At the PET-OMat-S (machine-learned potential) level, GeSi<sub>4</sub>C<sub>4</sub>Sn (space group Imm2) shows a volume of 13.3 Å³ per atom.

Experiment gives MnPt3 (Pm-3m) a volume of 14.80 Å³/atom (diffraction). According to optB88-vdW, L12 MnPt3 (space group Pm-3m) has a volume of 15.2 Å³ per atom.

At the SevenNet-l3i5 (machine-learned potential) level, TiWN2 (space group P-6m2) (+2% biaxial strain in the (0001) plane) (remark: doubtful: it relaxed to a cell whose proportions differ from the given one's by over 8%) shows a volume of 10.1 Å³ per atom.

According to r²SCAN, NbMoN<sub>2</sub> (space group P-3m1) (-3% strain applied along the [0001] axis) has a volume of 10.3 Å³ per atom.

When unstrained RuP2 (Pnnm) is measured, the volume is 14.42 Å³/atom (diffraction). At the CHGNet 0.3.0 (machine-learned potential) level, marcasite-type RuP<sub>2</sub> (space group Pnnm) ((100)-plane biaxial strain: -1.5%) shows a volume of 14.8 Å³ per atom.

At the PBEsol level, Zr<sub>6</sub>Al<sub>2</sub>CO (space group C2/m) ((001)-plane biaxial strain: +1.2%) shows a volume of 17.5 Å³ per atom.

At the MEAM (force field) level, PtCu<sub>5</sub> (space group C2/m) (+1% strain applied along the [001] axis) shows a volume of 12.5 Å³ per atom.

According to LDA, K<sub>2</sub>TaNbO<sub>6</sub> (space group R-3m) has a volume of 12.4 Å³ per atom.

At the PBE+D3(BJ) level, FeNbS<sub>4</sub> (space group P-6m2) shows a volume of 17.2 Å³ per atom.

At the PET-OMAD-S (machine-learned potential) level, Cd<sub>7</sub>HgSe<sub>6</sub>Te<sub>2</sub> (space group Amm2) shows a volume of 29.7 Å³ per atom.

At the r²SCAN level, ordered AlP<sub>0.5</sub>As<sub>0.5</sub> (space group R3m) ((0001)-plane biaxial strain: +1.2%) shows a volume of 22.1 Å³ per atom.

According to GFN1-xTB (tight binding), Sn3Ge2Si (space group Cm) (-2.4% uniaxial strain along [100]) has a volume of 27.6 Å³ per atom.